First-principles data

HSE06 hybrid DFT run on orthorhombic TiAuZnGa in No. 47 finished: DOS within ~0.4 eV of E_F = 0.446 states/eV per atom
HSE06 hybrid DFT run on monoclinic In3Al2P3Sb2 in No. 8, (010)-oriented surface, 8.4 Å thick film finished: computed energy band gap = 1.76 eV
HSE03+SOC run on tetragonal TaNiAl2 in No. 123, (110)-oriented surface, 10.0 Å thick film (remark: doubtful: it includes the strain energy of another functional's geometry) finished: specific surface energy = 2.03 J/m²
r2SCAN meta-GGA run on tetragonal LaNiGe in No. 129, (100)-oriented surface, 4.2 Å thick film finished: DOS within ~0.2 eV of E_F = 1.011 states/eV per atom
DFT (PBEsol) run on tetragonal YZr2Ga9 in No. 123, neutral Ga vacancy (V_Ga) (site 3 of 4), 24-atom host supercell finished: DOS within ~0.4 eV of E_F = 0.352 states/eV per atom
r2SCAN+rVV10 run on monoclinic Sc2InN3 in No. 15, (010)-oriented surface, 4.8 Å thick film (remark: doubtful: it includes the strain energy of another functional's geometry) finished: specific surface energy = 2.69 J/m²
DFT (PBEsol) run on orthorhombic NiPtAl2O8 in No. 47 finished: E_f = -1.52 eV atom⁻¹
HISS run on rhombohedral Sn3P4 in No. 166, (11-20)-oriented surface, 10.2 Å thick film (remark: doubtful: it includes the strain energy of another functional's geometry) finished: specific surface energy = 0.55 J/m²
PET-OMat-S (machine-learned potential) run on cubic Au3TaS4 in No. 215 finished: isotropic Poisson ratio (VRH) = 0.240, speed of sound (longitudinal, polycrystalline) = 3.135 km s⁻¹, speed of sound (shear waves, polycrystal) = 1.835 km s⁻¹, elastic Debye temperature θ_D = 200.9 K
r2SCAN+SOC run on monoclinic SrAg6Zn6 in No. 12, neutral Zn vacancy (V_Zn) (site 1 of 3), 26-atom cell, μ_i = μ_i(pure element) finished: defect formation enthalpy ΔH_f = 0.83 eV
HSE06 hybrid DFT run on SrCu2As2, thin film exposing the (100) face, ≈11-Å-thick layer with the outermost Cu substituted by Pd, indices in the ordered crystal's lattice basis finished: DOS within ~0.2 eV of E_F = 0.303 states/eV per atom
DFT (PBEsol) run on Zn3Si2GeC3S3 in P31m finished: atomic volume = 14.2 Å³ per atom
r2SCAN meta-GGA run on Cu2HgSnTe4 in I-42m, Pd substituting for Hg, 1 in 4 finished: substitution energy = 0.24 eV
r2SCAN meta-GGA run on tetragonal NiB (nickel monoboride) in No. 141 finished: atomic volume = 7.9 Å³ per atom; vs expt.: NiB (Cmcm): volume = 8.02 Å³/atom (diffraction)
PBEsol+DMFT run on hexagonal IrCo3 in No. 187, (11-20)-oriented surface, 3.9 Å thick film finished: largest local d moment surviving at long times in the paramagnet = 1.572 μ_B, largest instantaneous d-shell magnetic moment = 1.873 μ_B, quasiparticle mass enhancement factor m*/m_b = 3.680
HSE06 hybrid DFT run on tetragonal YIrAl4Si2 in No. 123, Fe on the Al site (Fe_Al), 1 out of 16 finished: DOS within ~0.4 eV of E_F = 0.218 states/eV per atom, spin polarisation of the electronic states near the Fermi level = 1.46 %, cell spin magnetic moment = 2.729 μ_B, highest spin magnetic moment among all atomic sites = 2.936 μ_B
rVV10 run on tetradymite-type Bi2Se2Te, Al-for-Bi substitution, 1/14 substitution finished: substitution energy = -0.37 eV
r2SCAN meta-GGA run on Ti3Se2 in I4/mmm finished: DOS within ~0.2 eV of E_F = 0.417 states/eV per atom
HISS run on monoclinic Cs3RbCu2P2 in No. 6, Si on the P site (Si_P) (10-fold site), 1 out of 8 finished: computed largest spacing between adjacent energy levels near the Fermi level = 1.132 eV, computed gap between the highest occupied and lowest unoccupied levels = 1.132 eV, cell spin magnetic moment = 1 μ_B, highest spin magnetic moment among all atomic sites = 0.221 μ_B
SevenNet-l3i5 (machine-learned potential) run on tetragonal VCoPtPd in No. 119, (100)-oriented surface, 3.7 Å thick film finished: specific surface energy = 1.77 J/m²
MACE-MPA-0+D3(BJ) (machine-learned potential) run on tetragonal K2TlFeO4 in No. 82 (remark: not the ground state) finished: atomic volume = 17.6 Å³ per atom
EAM (force field) run on orthorhombic Ti6W3CoNi2 in No. 65 finished: G_H = 64.33 GPa, Young's modulus (Voigt–Reuss–Hill average) = 170.7 GPa, maximum zone-centre vibrational frequency of the computational cell = 284.1 cm^-1, energy of mixing ΔE_mix (reference states: Ti2WCo and Ti2WNi, both in space group P4/mmm) = 0.013 meV/atom, isotropic Poisson ratio (VRH) = 0.327, speed of sound (longitudinal, polycrystalline) = 5.269 km s⁻¹
DFT (PBEsol) run on hexagonal LuCuO2 in No. 194, Ti on the Lu site (Ti_Lu), 1 out of 8 finished: cell spin magnetic moment = 1 μ_B, highest spin magnetic moment among all atomic sites = 0.699 μ_B
WC run on monoclinic InGa2P3 in No. 5, (100)-oriented surface, 11.8 Å thick film finished: ionization potential = 5.17 eV
r2SCAN+rVV10 run on rhombohedral KBa2O6I in No. 148, neutral K on the Ba site (K_Ba), 30-atom cell, μ_i = μ_i(pure element) (remark: doubtful: it includes the strain energy of another functional's geometry) finished: defect formation enthalpy ΔH_f = 4.86 eV
r2SCAN meta-GGA run on tetragonal Sc5FeZn4 in No. 123, Cd on the Zn site (Cd_Zn) (next to 8 Sc and 6 Zn), 1 out of 16 finished: unit-cell edge length a = 3.265 angstrom, c-axis lattice parameter = 16.79 angstrom, ⟨d_NN⟩ (dopant site, 14-fold coordination) = 3.112 angstrom, per-atom volume change ΔV/V_0 = 0.917 %
DFT (PBEsol) run on monoclinic TaVMo2S6Se2 in No. 6 (remark: doubtful: it includes the strain energy of another functional's geometry) finished: energy of mixing ΔE_mix (reference states: TaMoS3Se and VMoS3Se, both in space group R3m) = 2.560 meV/atom
EAM (force field) run on L21 TiFe2Al finished: atomic volume = 13.8 Å³ per atom
r2SCAN+SOC run on tetragonal MgPt9Al2 in No. 123, Ga on the Al site (Ga_Al), 1 out of 8 finished: DOS within ~0.4 eV of E_F = 0.630 states/eV per atom
DFT-LDA run on rhombohedral InGa6As7 in No. 160, neutral Ga vacancy (V_Ga) (site 1 of 6), 42-atom cell, μ_i = μ_i(pure element) (remark: doubtful: it includes the strain energy of another functional's geometry) finished: defect formation enthalpy ΔH_f = 3.32 eV
HSE06 hybrid DFT run on hexagonal YbZnSn in No. 186 (remark: doubtful) finished: DOS within ~0.2 eV of E_F = 0.104 states/eV per atom
HSEsol run on monoclinic TaNb2W8 in No. 12, (110)-oriented surface, 9.3 Å thick film (remark: doubtful: it includes the strain energy of another functional's geometry) finished: specific surface energy = 4.29 J/m²